Calculated properties

Within DFT-HSE06, Mn₃Cd₂O₈ (C2/m, monoclinic) (remark: not the ground state) is found to have an a of 10.80 Å, a b-axis length of 5.788 Å, a c-axis length of 4.920 Å, a ρ of 5.908 g/cm³, an average nearest-neighbor distance of 1.922 Å and a lattice angle β of the conventional cell of 108.9 °. In experiments on it, a = 10.8, b = 5.8, c = 4.93 Å (powder X-ray diffraction, on the paper's own axes).

Within DFT-HSE06, HgFr₂F₂Cl₂ (I4/mmm, tetragonal) is found to have an a of 5.044 Å, a c-axis length of 16.40 Å, a ρ of 6.014 g/cm³, an average nearest-neighbor distance of 2.692 Å and a shortest interatomic distance d_min of 2.455 Å.